How well do first-principles methods describe CeNiGe (Pnma)?

### Volume
| source | value | notes |
|---|---|---|
| r2SCAN meta-GGA | 18.63 Å³/atom | calculated |
| measured | 18.83 Å³/atom | diffraction |